Simulation summary

Ta<sub>6</sub>CN<sub>2</sub> in P-31m, #162 by SevenNet-0 (machine-learned potential) -> average volume per atom 14 Å³/atom
InAl<sub>3</sub>P<sub>3</sub>As in Pmm2, #25 by PBEsol -> average volume per atom 22 Å³/atom
Ba2ZrNbO6 in Fm-3m by PBEsol -> isotropic Poisson ratio (VRH) 0.274, longitudinal wave speed c<sub>L</sub> in a polycrystal 6.736 km/s, speed of sound (shear waves, polycrystal) 3.756 km/s, θ<sub>D</sub>^el 516.1 K
TiAuIn2 in P4/mmm by r2SCAN+SOC -> average volume per atom 19 Å³/atom
Ga<sub>2</sub>AlPAs<sub>2</sub> in P3m1, #156 by PBEsol -> electron effective mass m* 0.07 m_0
Sn<sub>3</sub>GeS<sub>2</sub>Se<sub>6</sub> in P3m1, #156, ε_[1-100] = +2.4%, uniaxial by optPBE-vdW -> frequency of the lowest Γ-point optical mode (negative values denote imaginary frequencies) 11.65 cm-1
Mg<sub>2</sub>As<sub>2</sub>O<sub>7</sub> in C2/m, #12, 15 GPa by HSE06 (remark: without LO-TO splitting) -> highest phonon wavenumber at q = 0 (without LO–TO splitting) 1116 cm-1; vs expt.: Mg2As2O7 (C2/m) at ambient pressure: highest zone-centre phonon 1006 cm⁻¹ (powder, highest infrared absorption maximum)
HfSe<sub>2</sub>Br<sub>2</sub> in P-1, #2 by rVV10 -> electron effective mass m* 1.17 m_0
LiBF<sub>4</sub> in Cmcm, #63 by r2SCAN -> enthalpy of formation -3.2 eV per atom; vs expt.: LiBF4 (P3121): formation enthalpy -1838.4 kJ/mol (298 K)
Co<sub>4</sub>CuAgAl<sub>4</sub> in Pm, #6 by HSE06 (remark: doubtful: the cell isn't fully relaxed) -> enthalpy of formation -0.1 eV per atom
B4P3Sb in P3m1, +1% uniaxial strain along [1-100], other dimensions held by r2SCAN -> total energy per atom referenced to zero strain 1.419 meV atom⁻¹, longitudinal stress in uniaxial tension (+) or compression (−) 3.416 GPa
cubic Fe<sub>3</sub>O<sub>4</sub>, 20 GPa by PBEsol (remark: doubtful: the run may have ended in a false, metastable or unconverged electronic or spin state) -> magnetic moment per atom 0.9 μ_B/atom; vs expt.: Fe3O4 (Fd-3m) at ambient pressure: saturation moment per atom 0.6 μB (0 K)
Ta2MoN3 in R32 by PBEsol -> density of electronic states g(E) within roughly 0.2 eV on either side of the Fermi level 0.384 states/eV per atom
LuInTa<sub>2</sub>O<sub>8</sub> in Cm, #8 by PBEsol -> B<sub>0</sub> 166 GPa
PbSi<sub>4</sub>C<sub>5</sub> in I-4, #82 by r2SCAN -> electron effective mass m* 0.34 m_0
HgZn<sub>4</sub>Te<sub>4</sub>S in I-4, #82 by DSH -> computed smallest direct gap 1.979 eV